Computed values

Within PBEsol, the (100) surface of orthorhombic NbWMo intermetallic [Fmm2] (4.8 Å film) is found to have an average nearest-neighbour interatomic distance of 2.532 Å, a separation of the film's two opposite outermost atomic planes of 3.030 Å and a minimum atomic pair distance r_min of 2.489 Å.
Within LDA, a (100)-oriented tetragonal In5As2Sb3 surface [I-4m2] (9.2 Å film) (remark: doubtful: it includes the strain energy of another functional's geometry) is found to have a surface energy σ of 0.53 J/m2.
A sheet of γ-InSe [R3m] (2 layers) was studied in PBE+D3(BJ), where its ionisation energy equals 5.63 eV.
Within PET-OMAD-S (machine-learned potential), tetragonal Al4Sb2AsBi [I-42m] is found to have an E_form of -0.12 eV atom⁻¹.
Within MACE-MPA-0 (machine-learned potential), rhombohedral TaNb5N6 (tantalum niobium nitride) [R32] is found to have an isotropic shear modulus μ (Hill approximation) of 176.0 GPa, a VRH-averaged elastic modulus E of 461.4 GPa, an elastic constant C11 of 658.9 GPa, an elastic constant C12 of 277.2 GPa, an elastic constant C13 of 248.0 GPa and an elastic constant C33 of 796.3 GPa.
Within r2SCAN, Zr incorporated on the Y sublattice (ZrY) (site 1 of 3) in trigonal LaY3O6 (lanthanum yttrium oxide) [P3m1] (1 in 12) (remark: doubtful: the moment doesn't fit the electron count, so bands are partly filled on this k-mesh) is found to have a total spin moment per cell of 0.834 Bohr magnetons and a maximum spin magnetic moment on a single atom of 0.128 Bohr magnetons.
Within PBEsol, Si incorporated on the C sublattice (SiC) (next to 2 Mo and 4 W) in tetragonal WMoC (tungsten molybdenum carbide) [I-4m2] (1 in 10) is found to have an a-axis length of 4.328 Å, a lattice parameter c of 8.040 Å, a ⟨d_NN⟩ (dopant site, 6-fold coordination) of 2.333 Å and a relative change in volume per atom of 3.205 %.
Ga2Al4AsPSb4 [P3m1] was studied in HSE06@PBE, where its computed band gap equals 0.68 eV.
Within PBE, wurtzite CdS is found to have an E_form of -0.64 eV atom⁻¹. When CdS (P63mc) is measured, the formation enthalpy is -161.9 kJ/mol (hexagonal).
Within PET-OMat-S (machine-learned potential), the (11-20) surface of K4HgP2 [R-3m] (14.0 Å film) is found to have a surface energy σ of 0.26 J/m2.
Within HSE06@PBE, a (100)-oriented perovskite ZrBaS3 surface [Pnma] (10.6 Å film) is found to have a computed band gap of 2.13 eV. Experimentally, bulk ZrBaS3 (Pnma) has a band gap of 1.92 eV (single crystal, 295 K, band-to-band photoluminescence).
Within PBEsol, a neutral native Ir interstitial (Ir_i) in trigonal ScIrAs (scandium iridium arsenide) [P31m] (27-atom cell, from the pure elements) is found to have a formation energy E_f of 3.39 eV.
The (010) surface of monoclinic HfZrO4 (hafnium zirconium oxide) [Pc] (5.2 Å film) was studied in PBEsol (remark: doubtful: the cells may differ in a second way, such as a distortion that only some of them made, so their differences needn't come from the stated change), where its ionisation energy equals 7.34 eV.
A 2D slab of orthorhombic Sb2S3 [Pnma] (3 layers) was studied in PBE, where its computed band gap equals 1.19 eV. Experimentally, bulk Sb2S3 (orthorhombic, Pnma) has a band gap of 1.7 eV (300 K).
Within PBEsol, the (10-10) surface of In [P63/mmc] (5.7 Å film) is found to have an electronic density of states near the Fermi level (within about 0.2 eV) of 0.490 states/eV per atom.
Within PBE, the (100) surface of tetragonal BaFeCoAs2 (barium iron cobalt arsenide) [I-4m2] (5.9 Å film) (remark: doubtful) is found to have an average nearest-neighbour interatomic distance of 2.503 Å, a separation of the film's two opposite outermost atomic planes of 4.417 Å and a minimum atomic pair distance r_min of 2.245 Å.
Within PBEsol, Cs2AgTaS4 [Fddd] is found to have a cell volume per atom of 31.5 Å3/atom. In the lab, it shows a volume of 32.40 Å³/atom (diffraction).
tetragonal LiO4I [I41/a] was studied in MACE-MPA-0+D3(BJ) (machine-learned potential) (remark: doubtful: it relaxed to a cell whose proportions differ from the given one's by over 8%), where its E_form equals -0.93 eV atom⁻¹.
ferroelectric NbLiO3 was studied in HSE06@PBE, where its computed band gap equals 5.45 eV. In experiments on NbLiO3 (R3c), the optical gap is 3.78 eV.
A (0001) film of Rb3Bi (about 12 Å thick, with Na for the outermost Rb) was studied in LDA, where its computed band gap equals 0.00 eV.
The (010) surface of orthorhombic Sc3In2N5 (scandium indium nitride) [Immm] (9.1 Å film) was studied in PBE, where its computed lowest direct bandgap equals 1.293 eV.
The (010) surface of orthorhombic Zr3TiN2 (zirconium titanium nitride) [Amm2] (15.4 Å film) was studied in r2SCAN, where its electronic density of states near the Fermi level (within about 0.2 eV) equals 0.699 states/eV per atom.
Within SevenNet-l3i5 (machine-learned potential), ScInGaAlO6 [R3] is found to have an incompressibility of 184 GPa.
Within SCAN, chalcopyrite AlAgTe2 (remark: doubtful: it includes the strain energy of another functional's geometry) is found to have an E_form of -0.38 eV atom⁻¹.
Within r2SCAN, orthorhombic RuIr3Si8 (ruthenium iridium silicide) [Cmmm] is found to have a computed band gap of 0.00 eV.
The (100) surface of monoclinic MoP2 (molybdenum phosphide) [C2/m] (11.1 Å film) was studied in PBE, where its electronic density of states near the Fermi level (within about 0.2 eV) equals 0.399 states/eV per atom.
Within r2SCAN, hexagonal CsRbMg2Cl6 (cesium rubidium magnesium chloride) [P-6m2] (remark: doubtful: it includes the strain energy of another functional's geometry) is found to have an E_form of -2.26 eV atom⁻¹.
Within PBEsol, a neutral native Rb interstitial (Rb_i) in rock-salt RbCl (32-atom cell) (remark: doubtful: the moment doesn't fit the electron count, so bands are partly filled on this k-mesh) is found to have a total spin moment per cell of 0.750 Bohr magnetons and a maximum spin magnetic moment on a single atom of 0.009 Bohr magnetons.
monoclinic PTeAsSe2 [Cm] was studied in PET-OMat-S+D3(BJ) (machine-learned potential) (remark: without LO-TO splitting), where its highest optical phonon frequency at Γ equals 317 cm⁻¹.
Within PBE+D3(BJ), monoclinic HfVTe4 (hafnium vanadium telluride) [P2/m] is found to have an electronic density of states near the Fermi level (within about 0.2 eV) of 0.490 states/eV per atom, a spin polarisation of the electronic states near the Fermi level of 56.31 % and a maximum spin magnetic moment on a single atom of 1.436 Bohr magnetons.
Within MACE-MPA-0 (machine-learned potential), Ta incorporated on the Sb sublattice (TaSb) in orthorhombic LaSbO4 [Pbcn] (1 in 8) is found to have a ΔE_sub of -5.12 eV.
a (101)-oriented ThCr2Si2-type Co2LaP2 surface [I4/mmm] (3.5 Å film) was studied in r2SCAN, where its electronic density of states near the Fermi level (within about 0.2 eV) equals 0.748 states/eV per atom, its spin polarisation of the electronic states near the Fermi level equals -65.71 % and its maximum spin magnetic moment on a single atom equals 0.824 Bohr magnetons.